| compound | symmetry | system | functional | remark | atomic volume [Å³ per atom] | measured |
|---|---|---|---|---|---|---|
| In4N3Sb | Pm | - | PET-OMat-S (machine-learned potential) | - | 20.0 | - |
| Ti2ZrVGe2 | P-4m2, #115 | (001) biaxial strain, ε = -1.5% | HSE06 | - | 16.4 | - |
| MgYZnGe2 | P3m1 | - | MS-B86bl | - | 21.7 | - |
| Sr3SSe2 | Immm | - | r²SCAN | - | 29.8 | - |
| NbMoSi | P-62m, #189 | - | PET-OMAD-S (machine-learned potential) | - | 15.1 | - |
| magnesium titanate | C2/m, #12 | - | rigid-ion Morse (force field) | doubtful: it relaxed to a cell whose proportions differ from the given one's by over 8% | 11.6 | MgTiO3 (R-3): volume = 10.25 Å³/atom (diffraction) |
| Hg7S2Se2Te3 | R3m, #160 | - | HSE06 | - | 30.9 | - |
| Sn5GeC4 | Imm2, #44 | - | AM05 | - | 18.0 | - |
| MgTiRuIr | F-43m, #216 | (111) biaxial strain, ε = +1% | HSE06 | - | 14.5 | - |
| Ba2IrO4 | I4/mmm | +0.5% biaxial strain in the (110) plane | HSE12+SOC | - | 15.3 | - |
| CdZnGe2Sb4 | I-4, #82 | - | r2SCANh | - | 29.7 | - |
| HfZrAs2S2 | Imm2 | - | r²SCAN | - | 19.1 | - |
| In2C3N6 | C2/m | +1.5% uniaxial strain along [100] | PBEsol | - | 11.5 | - |
| InAlSe2Te | Cm, #8 | - | r2SCAN+D3(BJ) | - | 26.0 | - |
| LiAl2 | Fm-3m, #225 | - | PET-OMat-S (machine-learned potential) | - | 17.6 | - |
| TaS | I41md | - | r2SCAN+SOC | - | 15.3 | - |
| Ca4Zn2SbAsBi2 | Cm | - | PBEsol | - | 26.6 | - |
| CuAgHgSnS4 | I-4, #82 | (001) biaxial strain, ε = +2.25% | PBEsol | - | 22.5 | - |
| CN | Pnnm | - | HSE06 | - | 6.1 | - |
| NaLaTiO4 | P4/nmm | - | r2SCAN+D3(BJ) | - | 13.1 | - |
| pyrite-type ruthenium disulfide | Pa-3, #205 | 3 GPa | LDA | - | 14.1 | RuS2 (Pa-3) at ambient pressure: volume = 14.72 Å³/atom (diffraction) |
| BaPb2F6 | Immm, #71 | - | r²SCAN | - | 18.1 | - |
| TaNbCo3Cu | R3m, #160 | (0001) biaxial strain, ε = +1.5% | r²SCAN | - | 12.9 | - |
| WMoPt4 | P4/mmm, #123 | +2.4% axial strain in the [001] direction | SevenNet-l3i5 (machine-learned potential) | - | 15.8 | - |